Simulation summary

Formula & Symmetry & System & Method & Remark & Result & experimental value \\
\hline
Hf2GaN & R3m & at 10 GPa & MACE-MPA-0 (machine-learned potential) & - & volume 15 Å³/atom & - \\
4H-SiC & - & under 2.5 GPa & PET-OMAD-S (machine-learned potential) & - & elastic constant C44 149.2 GPa; Poisson's ratio (Hill average) 0.184; longitudinal speed of sound in a polycrystal 11.91 km/s; transverse speed of sound in a polycrystal 7.412 km/s; elastic Debye temperature 1120 K & SiC (4H, P63mc) at ambient pressure: C44 163 GPa (300 K), Poisson's ratio 0.21 (298 K), longitudinal speed of sound 13.5 km/s, Debye temperature 1300 K (300 K); SiC (phase not stated) at ambient pressure: transverse speed of sound 7220 m/s (ceramic, sintered plate, average of nine points, ultrasonic pulse-echo) \\
LiNa2BiCl6 & R3 & - & r2SCAN & - & volume 25 Å³/atom & - \\
Tl2PdHgF6 & C2/m & - & PBEsol & - & mean electron mass 1.33 m_e & - \\
TiPtS$_{2}$Se$_{2}$ & P-3m1 & - & HSE06+D3(BJ) & without LO-TO splitting & top optical phonon 376 cm-1 & - \\
ordered Mo$_{0.5}$W$_{0.5}$Se$_{1.75}$S$_{0.25}$ & Cm & ε_[001] = -1.5%, uniaxial & PET-MAD-S 1.6+D3(BJ) (machine-learned potential) & without LO-TO splitting & top optical phonon 401 cm-1 & - \\
TiTa$_{2}$Nb$_{3}$N$_{6}$ & P3m1 & - & PBEsol & - & elastic constant C33 814.3 GPa; elastic constant C44 204.3 GPa; Poisson's ratio (Hill average) 0.230; longitudinal speed of sound in a polycrystal 7.829 km/s; transverse speed of sound in a polycrystal 4.634 km/s; elastic Debye temperature 698.6 K & - \\
BaRh$_{2}$GeAs & I4mm & -1.5% biaxial strain parallel to (001) & MACE-MPA-0 (machine-learned potential) & - & volume 22 Å³/atom & - \\
CuCdAlS$_{3}$ & Cm & -2% biaxial strain parallel to (001) & MACE-MPA-0 (machine-learned potential) & - & volume 21 Å³/atom & - \\
Hg4ZnS2Se3 & Imm2 & - & Stillinger-Weber (force field) & - & lowest optical phonon at the zone centre (negative if imaginary) 43.57 cm⁻¹ & - \\
Sc2TaNbO8 & P-1 & - & LAK & - & calculated band gap 3.0 eV & - \\
ordered Sc$_{0.5}$Al$_{0.5}$N & P3m1 & - & PBEsol & - & volume 12 Å³/atom & - \\
Ag$_{2}$CdGeSe$_{3}$Te & Cm & +1.6% biaxial strain parallel to (010) & PET-OMat-S (machine-learned potential) & - & lowest optical phonon at the zone centre (negative if imaginary) 27.77 cm⁻¹ & - \\
ordered TiIn$_{0.5}$Al$_{0.5}$ & P4/mmm & - & rVV10 & - & density of states within about 0.2 eV of the Fermi level 0.877 states/eV per atom; mean Fermi velocity 2.957 10⁵ m/s & - \\
Cs$_{2}$KCoH$_{6}$ & Fm-3m & - & r2SCAN & - & density 3.786 g/cm³; mean distance to the nearest neighbour 2.001 Å; lattice constant a 8.658 Å; mean distance from the Co site to its 6 nearest neighbours 1.575 Å & - \\
Sn$_{2}$ZnN & C2/m & - & r2SCAN & - & bulk modulus 71 GPa & - \\
Ti3Co2Ga & P4/mmm & - & PBEsol & without LO-TO splitting & top optical phonon 286 cm-1 & - \\
SrPtAs & P-6m2 & - & HSE06 & - & calculated band gap 0.0 eV & SrPtAs (P63/mmc): band gap 0 eV (a metal, no gap) \\
TaCuIrAl & Pmmm & - & PBEsol & - & bulk modulus 208 GPa & - \\
Pd3Zn & Pm-3m & - & PBEsol & - & lowest optical phonon at the zone centre (negative if imaginary) 140.1 cm⁻¹ & - \\
Pt$_{5}$Al & P4/mmm & - & LAK & - & density of states within about 0.2 eV of the Fermi level 1.070 states/eV per atom & - \\
Ti$_{2}$PtAu & P4/mmm & lattice fixed to that of Ti$_{2}$PtPd & optB86b-vdW & - & net moment 0.0 μB/atom & - \\
TiNbSiGe & Pmm2 & - & HSE06 & doubtful & calculated band gap 0.0 eV & - \\
L10 VPt & - & ε_[001] = +1%, uniaxial & PBEsol+D3(BJ)-ATM & without LO-TO splitting & top optical phonon 238 cm-1 & - \\
CuAlS$_{2}$ & C2 & - & PBEsol & - & bulk modulus 31 GPa & CuAlS2 (chalcopyrite, I-42d): bulk modulus 99 GPa \\
Ba$_{2}$ZnSeO$_{6}$ & Fm-3m & +1.2% biaxial strain parallel to (001) & HSE06 & - & calculated band gap 1.4 eV & - \\
Sn$_{2}$CN$_{4}$ & Aea2 & ε_[001] = +2.4%, uniaxial & BLYP & - & volume 20 Å³/atom & - \\
Ge$_{2}$Bi$_{2}$O$_{5}$ & P-3m1 & - & r2SCAN & doubtful: it includes the strain energy of another functional's geometry & energy of formation -0.7 eV/atom & - \\
Ca$_{2}$MgS$_{3}$ & P-3m1 & - & WC & - & mean electron mass 0.44 m_e & - \\
AgCu$_{2}$Al & I-4m2 & - & EAM (force field) & - & bulk modulus 119 GPa & - \\
Mg5AsP7 & Cm & - & PET-OMat-S (machine-learned potential) & - & lowest optical phonon at the zone centre (negative if imaginary) 73.12 cm⁻¹ & - \\
MoP & P-6m2 & +1% biaxial strain parallel to (0001) & MS2 & - & density of states within about 0.2 eV of the Fermi level 0.412 states/eV per atom; mean Fermi velocity 5.900 10⁵ m/s; energy relative to the unstrained cell 3.395 meV/atom; mean in-plane stress, positive in tension 3.699 GPa & - \\